Computed values

With GGA-PBEsol, we obtain for a vanadium monosulfide(11-20) slab in P-6m2 (6.2 Å film) a surface energy per unit area of 1.60 J/m2. With AM05, we obtain for V4Cr3Ru in Pmmm a calculated band gap of 0.00 eV. Calculations on Au2Cu3InSn6 in Cm with r2SCAN meta-GGA yield a cell length a of 12.98 Å, a lattice constant b of 4.318 Å and a unit cell dimension c of 9.308 Å. Calculations on a Sc3S2(11-20) slab in R-3m (7.1 Å film) with r2SCAN meta-GGA yield a density of states N(E) averaged over approximately E_F ± 0.2 eV of 0.844 states/eV per atom. With PET-OMat-S+D3(BJ) (machine-learned potential), we obtain for silver aluminum selenide in P-4m2 a cell volume per atom of 24.2 Å^3/atom. In the lab, AgAlSe2 (I-42d) shows a volume of 23.83 Å³/atom (diffraction). With GGA-PBEsol, we obtain for C14 Laves phase KNa2 a density of states N(E) averaged over approximately E_F ± 0.4 eV of 0.562 states/eV per atom. Calculations on a NbIr2Cu(100) slab in I4/mmm (3.9 Å film) with vdW-DF3-opt1 (remark: doubtful: it includes the strain energy of another functional's geometry) yield a surface energy per unit area of 3.00 J/m2. Calculations on the (110) surface of ScHfP2 in I41/amd (9.2 Å film) with r2SCAN+SOC yield a density of states N(E) averaged over approximately E_F ± 0.2 eV of 0.329 states/eV per atom. Calculations on Cs2AcBiTe4 in P2/m with MACE-MPA-0 (machine-learned potential) yield a ΔE_f of -1.08 eV atom⁻¹. Calculations on Be substituting for Mg in MgAs2 in I4122 (1 in 16) with mBEEF (remark: doubtful: it includes the strain energy of another functional's geometry) yield an energy of substitution of 1.37 eV. With mBEEF, we obtain for CaPd3Au2 in P6/mmm (remark: doubtful: it includes the strain energy of another functional's geometry) a ΔE_f of -0.55 eV atom⁻¹. With rev-vdW-DF2, we obtain for BiAsSe in C2/m a cell volume per atom of 27.9 Å^3/atom. Calculations on Hf2PdSi2 in Immm with BEEF-vdW yield a density of states N(E) averaged over approximately E_F ± 0.4 eV of 0.551 states/eV per atom. With HSE06 hybrid DFT, we obtain for a neutral vacancy on the tellurium sublattice (next to 3 Mg and 1 Zn) in MgCdZn2Te4 in R3m (32-atom cell, from the pure elements) (remark: doubtful: it includes the strain energy of another functional's geometry) an E_form of 3.74 eV. Calculations on a (101) film of Sr2Ag2In (about 9 Å thick (on the ordered crystal's own axes), with Na for the outermost Sr) with HSE06 hybrid DFT (remark: doubtful) yield a density of states N(E) averaged over approximately E_F ± 0.2 eV of 0.543 states/eV per atom. With SevenNet-l3i5 (machine-learned potential), we obtain for Cr3Mo3Ge2 in R32 a bulk modulus B_0 of 227 GPa.